LiGaO2 (space group I41/amd)
functional: G0W0+BSE
refractive index n at 589 nm with electron-hole interaction: 1.927
experiment: LiGaO2 (Pna21): refractive index = 1.7768 (single crystal, at 500 nm, middle principal value)

Au3Ag4 (space group Immm), +3.6% axial strain along [010] at fixed cross-section
functional: HSEsol
computed E_g: 0.0 eV

PdNiGa (space group P4/nmm)
functional: DFT-PBEsol
computed E_g: 0.0 eV

GaB2NSb2 (space group P3m1)
functional: DFT (LDA)
formation energy per atom: 0.0 eV/atom

Fe3CoMn2 (space group P4/mmm)
functional: MACE-MPA-0 (machine-learned potential)
formation energy per atom: 0.1 eV/atom

CrGaNbVO8 (space group Cm)
functional: TPSS
largest single-site spin moment (m_max): 2.747 Bohr magnetons

Zn2PtO4 (space group Cmmm)
functional: MACE-MPA-0 (machine-learned potential)
V/N: 12 Å^3/atom

PbHgZn2S4 (space group R3m)
functional: TASK
electron effective mass: 0.91 m₀

LaPtSi2 (space group R-3m)
functional: DFT-r2SCAN
theoretical density: 8.164 g/cm3
mean nearest-neighbour distance: 2.635 Å
unit-cell parameter a: 4.109 Å
c-axis lattice parameter: 16.28 Å
mean distance between the platinum site and the 6 closest atoms: 2.484 Å

Al3PSb2 (space group P3m1)
functional: vdW-DF3-opt1
V/N: 26 Å^3/atom

MgTa2S6 (space group C2/m)
functional: DFT-PBEsol
remark: doubtful
directional harmonic mean hole mass ⟨1/m_h*⟩⁻¹: 1.740 m₀

Ruddlesden-Popper barium orthostannate, uniaxially strained by +2% along [110]
functional: MACE-MPA-0 (machine-learned potential)
V/N: 17 Å^3/atom
experiment: unstrained Ba2SnO4 (I4/mmm): volume = 16.17 Å³/atom (diffraction)

Cu3Au-type Pt3Sn
functional: DFT-r2SCAN
remark: without LO-TO splitting
top zone-centre optical mode: 171 cm⁻¹

In2Al5As7 (space group R3m)
functional: DFT-PBEsol
remark: without LO-TO splitting
top zone-centre optical mode: 377 cm⁻¹

Sr10MgCd (space group I4/mmm), in the unit cell of Ca10MgCd
functional: MACE-MPA-0 (machine-learned potential)
lowest zone-centre optic mode frequency (negative when imaginary): 44.01 cm⁻¹

ScPdAgZn (space group F-43m)
functional: DFT-PBEsol
bulk modulus: 120 GPa

WAgPtNi (space group I-4m2)
functional: DFT-PBEsol
remark: without LO-TO splitting
top zone-centre optical mode: 225 cm⁻¹

NbTi3C2Si2 (space group Pmm2)
functional: SevenNet-l3i5 (machine-learned potential)
V/N: 14 Å^3/atom

rock-salt MgSe (space group Fm-3m)
functional: PBEsol+D4
remark: without LO-TO splitting
top zone-centre optical mode: 201 cm⁻¹

Zr4GeSi (space group I422)
functional: MACE-MPA-0 (machine-learned potential)
V/N: 20 Å^3/atom

AcInS2 (space group P21/m)
functional: r²SCANh
computed E_g (direct): 2.346 eV

Li4CaSb2 (space group R-3m)
functional: PET-OMat-S+D3(BJ) (machine-learned potential)
bulk modulus: 35 GPa

AlB2N2P (space group I-4m2), at 10 GPa
functional: DFT-r2SCAN
computed E_g (direct): 1.557 eV

HfMoSi2C4 (space group P3m1), +1% biaxial strain in the (0001) plane
functional: DFT-HSE06
computed E_g: 0.0 eV

A15 Ti3Ir (space group Pm-3n), +3.6% biaxial strain in the (001) plane
functional: DFT-HSE06
V/N: 16 Å^3/atom
experiment: unstrained Ti3Ir (Pm-3n): volume = 15.71 Å³/atom (diffraction)

Ta2NbC3 (space group Immm)
functional: DFT-HSE06
computed E_g: 0.0 eV

In2Al4N5P (space group P3m1)
functional: DFT-PBEsol
elastic stiffness constant C33: 274.2 GPa
elastic stiffness constant C44: 47.37 GPa
ν_H: 0.324
empirical Vickers hardness estimate: 8.734 GPa
v_L (polycrystal): 7.009 km/s
polycrystalline shear wave velocity: 3.579 km/s

Na2ThBr6 (space group P-31m)
functional: rVV10
bulk modulus: 14 GPa

MgCuAl (space group Imma), 20 GPa
functional: DFT-r2SCAN
unit-cell parameter a: 4.854 Å
b: 4.931 Å
c-axis lattice parameter: 6.664 Å
theoretical density: 4.782 g/cm3
mean nearest-neighbour distance: 2.516 Å
d_min(Al–first shell): 2.402 Å

1T-ZrTe2 (space group P-3m1)
functional: r²SCAN+rVV10
electronic density of states near the Fermi level (within about 0.2 eV): 0.223 states/eV per atom
average Fermi velocity: 3.987 10⁵ m/s

SnPb3STeSe2 (space group Pmm2)
functional: DFT-r2SCAN
remark: without LO-TO splitting
top zone-centre optical mode: 198 cm⁻¹

indium antimonide (space group I41/amd)
functional: DFT-PBEsol
V/N: 26 Å^3/atom
experiment: InSb (F-43m): volume = 34.12 Å³/atom (diffraction)